{"compound": "SbIn3S6", "space_group": "P21/m, no. 11", "method": "SevenNet-l3i5+D3(BJ) (machine-learned potential)", "mean atomic volume [Å3/atom]": 23}
{"compound": "Cd2Mg2CsAs3", "space_group": "Pmmm, no. 47", "method": "r²SCAN", "mean atomic volume [Å3/atom]": 27}
{"compound": "Pt5Cr3", "space_group": "P4/mmm, no. 123", "system": "lattice parameters set to V3Pt5 values", "method": "PET-OMat-S (machine-learned potential)", "bulk modulus [GPa]": 165}
{"compound": "ZrMo2", "space_group": "Fd-3m", "system": "on the lattice of ZrCo2", "method": "r2SCAN+rVV10", "computed band gap [eV]": 0.0, "experiment": "unstrained ZrMo2 (Laves, Fd-3m): band gap = 0 eV (a metal, no gap)"}
{"compound": "Pt9Pd2Mn", "space_group": "P4/mmm, no. 123", "method": "MACE-MPA-0 (machine-learned potential)", "lowest optical phonon frequency at Γ (imaginary shown as negative) [cm⁻¹]": 56.02}
{"compound": "SnFeMg", "space_group": "P4/nmm, no. 129", "system": "up-up-down-down spin configuration", "method": "TM", "maximum local spin moment [μB]": 2.311}
{"compound": "Ni3Mo", "space_group": "P63/mmc, no. 194", "method": "GGA-PBEsol", "mean atomic volume [Å3/atom]": 11, "experiment": "Ni3Mo (Pmmn): volume = 11.90 Å³/atom (diffraction)"}
{"compound": "rock-salt zinc oxide", "space_group": "Fm-3m, no. 225", "system": "-0.5% uniaxial strain parallel to [111]", "method": "r²SCAN", "remark": "doubtful", "orientationally averaged effective hole mass (harmonic average) [m0]": 0.779, "experiment": "unstrained ZnO (P63mc): hole mass = 0.59 m_e (overall value)"}